DFT results

At the PBEsol level, FePd [R-3m] shows a volume of 13.4 Å³ per atom.

According to MACE-MPA-0 (machine-learned potential), Ruddlesden–Popper Li2Nb2O7Sr [I4/mmm] has an energy of formation of -2.77 eV per atom.

At the PBE level, Pt3Zn3AlPb [Amm2] shows an energy of formation of -0.29 eV per atom.

At the LDA (VWN) level, ordered Mg0.5Zn0.5Se [P3m1] shows a mean electron mass of 0.11 electron masses.

According to PBEsol, MnFeNi2 [Pmmm] (-1.5% biaxial strain in the (010) plane) has a theoretical band gap of 0.00 eV.

According to PET-OMat-S+D3(BJ) (machine-learned potential), GaNaO6Si2 [C2/c] (+2.25% strain applied along the [010] axis) has a volume of 10.7 Å³ per atom. In the lab, unstrained GaNaO6Si2 (C2/c) shows a volume of 10.44 Å³/atom (296 K, diffraction).

According to SevenNet-l3i5+D3(BJ) (machine-learned potential), a sheet of ScSbSTe2 has a lowest optical phonon at the zone centre (negative if imaginary) of 46.05 cm⁻¹.

At the PBEsol level, Br10CoY6 [P-1] (-1% strain applied along the [100] axis) (remark: doubtful: the cells may differ in a second way, such as a distortion that only some of them made, so their differences needn't come from the stated change) shows a net moment of 0.03 μB per atom.

According to PBEsol, N2NbZr [P4/mmm] has a density of 7.914 g/cm³, a mean distance to the nearest neighbour of 2.231 Å, a lattice constant a of 3.156 Å, a lattice constant c of 4.470 Å and a mean distance from the Nb site to its 6 nearest neighbours of 2.233 Å.

According to PBE, Ag2NbO6Ta [R3] has a hole mass (harmonic mean over directions) of 1.806 m_e.

According to r2SCAN, PbMgSSe [P4/mmm] has a volume of 24.2 Å³ per atom.

According to PBE, δ-MoN [P6_3mc] ((0001) in-plane biaxial strain of -2%) has a volume of 9.9 Å³ per atom. As measured, unstrained MoN (P63mc) has a volume of 10.01 Å³/atom (diffraction).